Computed values

As measured, WS2 (layered van der Waals crystal, P63/mmc) has a band gap of 1.4 eV (300 K, ionic liquid-gated ambipolar transistor transfer curves). According to rev-vdW-DF2, 2H-WS2 in P63/mmc (+1.5% biaxial strain in the (0001) plane, other dimensions held) has a computed band gap of 0.95 eV.